First-principles data

1. hexagonal Ti4AlC2Se (space group P-6m2, hexagonal): DFT-r2SCAN (remark: metallic, and in good metals electrons carry most of the heat) carrier thermal conductivity at room temperature according to the Wiedemann–Franz law 42 W/(m K), B/G 1.23, longitudinal elastic wave velocity (vl) 8.13 km s⁻¹, transverse elastic wave velocity vt 5.07 km s⁻¹, average elastic wave velocity vm 5.59 km s⁻¹, Debye temperature (ΘD) 696 K, κ_min 1.8 W/(m K)
2. orthorhombic Zr3NiN (space group Cmcm, orthorhombic): DFT-r2SCAN (remark: metallic, and in good metals electrons carry most of the heat) carrier thermal conductivity at room temperature according to the Wiedemann–Franz law 22 W/(m K), B/G 1.94, longitudinal elastic wave velocity (vl) 6.24 km s⁻¹, transverse elastic wave velocity vt 3.45 km s⁻¹, average elastic wave velocity vm 3.84 km s⁻¹, Debye temperature (ΘD) 452 K, κ_min 1.1 W/(m K)
3. In2Al (space group I4/mcm): DFT-r2SCAN (remark: metallic, and in good metals electrons carry most of the heat) electronic thermal conductivity at room temperature from the Wiedemann–Franz law (PBEsol) 76 W/(m K), B/G 5.81, longitudinal elastic wave velocity (vl) 3.19 km s⁻¹, transverse elastic wave velocity vt 1.19 km s⁻¹, average elastic wave velocity vm 1.35 km s⁻¹, Debye temperature (ΘD) 141 K, κ_min 0.38 W/(m K)
4. rhombohedral Y2VIr3 (space group R-3m, rhombohedral): DFT-r2SCAN (remark: metallic, and in good metals electrons carry most of the heat) carrier thermal conductivity at room temperature according to the Wiedemann–Franz law 43 W/(m K), B/G 2.47, longitudinal elastic wave velocity (vl) 4.77 km s⁻¹, transverse elastic wave velocity vt 2.44 km s⁻¹, average elastic wave velocity vm 2.74 km s⁻¹, Debye temperature (ΘD) 313 K, κ_min 0.79 W/(m K)
5. FeB-type MnB (space group Pnma): DFT-r2SCAN (remark: metallic, and in good metals electrons carry most of the heat) electronic thermal conductivity at room temperature from the Wiedemann–Franz law (PBEsol) 29 W/(m K), B/G 1.40, longitudinal elastic wave velocity (vl) 9.00 km s⁻¹, transverse elastic wave velocity vt 5.44 km s⁻¹, average elastic wave velocity vm 6.02 km s⁻¹, Debye temperature (ΘD) 884 K, κ_min 2.7 W/(m K); vs experiment: Debye temperature = 356 K (calorimetric, low-temperature specific heat)
6. tetragonal La2Sc2Ge2N (space group I4/mmm, tetragonal): DFT-r2SCAN (remark: metallic, and in good metals electrons carry most of the heat) carrier thermal conductivity at room temperature according to the Wiedemann–Franz law 4.3 W/(m K), B/G 1.45, longitudinal elastic wave velocity (vl) 5.34 km s⁻¹, transverse elastic wave velocity vt 3.20 km s⁻¹, average elastic wave velocity vm 3.54 km s⁻¹, Debye temperature (ΘD) 376 K, κ_min 0.83 W/(m K)
7. tetragonal Zr4Ag (space group I4/mmm, tetragonal): DFT-r2SCAN (remark: metallic, and in good metals electrons carry most of the heat) carrier thermal conductivity at room temperature according to the Wiedemann–Franz law 12 W/(m K), B/G 2.43, longitudinal elastic wave velocity (vl) 4.61 km s⁻¹, transverse elastic wave velocity vt 2.38 km s⁻¹, average elastic wave velocity vm 2.66 km s⁻¹, Debye temperature (ΘD) 283 K, κ_min 0.66 W/(m K)
8. TiPd2 (space group Immm): DFT-r2SCAN (remark: metallic, and in good metals electrons carry most of the heat) carrier thermal conductivity at room temperature according to the Wiedemann–Franz law 59 W/(m K), B/G 3.23, longitudinal elastic wave velocity (vl) 5.15 km s⁻¹, transverse elastic wave velocity vt 2.41 km s⁻¹, average elastic wave velocity vm 2.71 km s⁻¹, Debye temperature (ΘD) 326 K, κ_min 0.90 W/(m K)
9. rhombohedral La2Rh3Zn (space group R-3m, rhombohedral): DFT-r2SCAN (remark: metallic, and in good metals electrons carry most of the heat) carrier thermal conductivity at room temperature according to the Wiedemann–Franz law 22 W/(m K), B/G 3.28, longitudinal elastic wave velocity (vl) 4.15 km s⁻¹, transverse elastic wave velocity vt 1.93 km s⁻¹, average elastic wave velocity vm 2.17 km s⁻¹, Debye temperature (ΘD) 243 K, κ_min 0.63 W/(m K)
10. α-pentatantalum trisilicide (space group I4/mcm, tetragonal): DFT-r2SCAN (remark: metallic, and in good metals electrons carry most of the heat) carrier thermal conductivity at room temperature according to the Wiedemann–Franz law 9.9 W/(m K), B/G 1.81, longitudinal elastic wave velocity (vl) 5.48 km s⁻¹, transverse elastic wave velocity vt 3.10 km s⁻¹, average elastic wave velocity vm 3.44 km s⁻¹, Debye temperature (ΘD) 409 K, κ_min 1.0 W/(m K)
11. La2CuZnSi2 (space group P-6m2): DFT-r2SCAN (remark: metallic, and in good metals electrons carry most of the heat) carrier thermal conductivity at room temperature according to the Wiedemann–Franz law 6.1 W/(m K), B/G 1.63, longitudinal elastic wave velocity (vl) 5.09 km s⁻¹, transverse elastic wave velocity vt 2.95 km s⁻¹, average elastic wave velocity vm 3.28 km s⁻¹, Debye temperature (ΘD) 348 K, κ_min 0.78 W/(m K)
12. trigonal Fe5Ge (space group P-3m1, trigonal): DFT-r2SCAN (remark: metallic, and in good metals electrons carry most of the heat) electronic thermal conductivity at room temperature from the Wiedemann–Franz law (PBEsol) 28 W/(m K), B/G 3.61, longitudinal elastic wave velocity (vl) 5.26 km s⁻¹, transverse elastic wave velocity vt 2.37 km s⁻¹, average elastic wave velocity vm 2.67 km s⁻¹, Debye temperature (ΘD) 348 K, κ_min 1.1 W/(m K)
13. tetragonal V5RuSi2 (space group P-4m2, tetragonal): DFT-r2SCAN (remark: metallic, and in good metals electrons carry most of the heat) carrier thermal conductivity at room temperature according to the Wiedemann–Franz law 15 W/(m K), B/G 1.65, longitudinal elastic wave velocity (vl) 7.85 km s⁻¹, transverse elastic wave velocity vt 4.55 km s⁻¹, average elastic wave velocity vm 5.05 km s⁻¹, Debye temperature (ΘD) 644 K, κ_min 1.7 W/(m K)
14. alpha-hafnium: DFT-r2SCAN (remark: metallic, and in good metals electrons carry most of the heat) carrier thermal conductivity at room temperature according to the Wiedemann–Franz law 26 W/(m K), B/G 1.79, longitudinal elastic wave velocity (vl) 3.82 km s⁻¹, transverse elastic wave velocity vt 2.16 km s⁻¹, average elastic wave velocity vm 2.40 km s⁻¹, Debye temperature (ΘD) 254 K, κ_min 0.57 W/(m K); vs experiment: longitudinal speed of sound = 3840 m/s (polycrystal), transverse speed of sound = 2000 m/s (hcp), Debye temperature = 252 K (compiled low-temperature limit)
15. orthorhombic NbMo (space group Cmmm, orthorhombic): DFT-r2SCAN (remark: metallic, and in good metals electrons carry most of the heat) carrier thermal conductivity at room temperature according to the Wiedemann–Franz law 140 W/(m K), B/G 3.12, longitudinal elastic wave velocity (vl) 5.83 km s⁻¹, transverse elastic wave velocity vt 2.76 km s⁻¹, average elastic wave velocity vm 3.11 km s⁻¹, Debye temperature (ΘD) 362 K, κ_min 0.97 W/(m K); vs experiment: Nb0.5Mo0.5 (alloy, bcc, Im-3m): Debye temperature = 380 K (calorimetric)
16. orthorhombic hafnium monoboride (HfB) (space group Cmcm, orthorhombic): DFT-r2SCAN (remark: metallic, and in good metals electrons carry most of the heat) carrier thermal conductivity at room temperature according to the Wiedemann–Franz law 42 W/(m K), B/G 1.15, longitudinal elastic wave velocity (vl) 6.00 km s⁻¹, transverse elastic wave velocity vt 3.80 km s⁻¹, average elastic wave velocity vm 4.18 km s⁻¹, Debye temperature (ΘD) 531 K, κ_min 1.4 W/(m K)